rhombohedral NbHfCN [R3m], neutral N on the C site, 28-site supercell | PBEsol | density of states within about 0.4 eV of the Fermi energy: 0.323 states/eV per atom
tetragonal intermetallic PdPt [P4/nmm], (100)-oriented surface, 6.9 Å thick layer | EAM (force field) | surface energy σ: 2.1 J m-2
orthorhombic chromium antimonide (CrSb2) [Pnnm] | PBEsol | atomic volume: 21 Å^3/atom; vs experiment: volume = 22.59 Å³/atom (diffraction)
orthorhombic tantalum oxide (Ta2O5) [Cmmm], neutral O vacancy defect (site 1 of 3), 28-atom supercell at -1% equibiaxial strain parallel to (001), Ta-rich growth conditions | SevenNet-0 (machine-learned potential) | defect formation energy: 0.9 eV
α-MgCl2 | LDA | formation energy: -2.0 eV atom⁻¹; vs experiment: formation enthalpy = -641.7 kJ/mol (298 K, reviewed thermochemical data)
tetragonal Zr3GeO8 [I-42m], vanadium substitutional on Zr (8-fold site), 1/6 substitution | BLYP | maximum site-projected spin moment: 1.002 Bohr magnetons
NiAs-type CrTe [P63/mmc], (10-10) surface, 7.0 Å film | PBEsol | work function φ: 4.5 eV
orthorhombic gallium aluminum arsenide (Ga2AlAs3) [Imm2] | r2SCAN | theoretical E_gap: 1.5 eV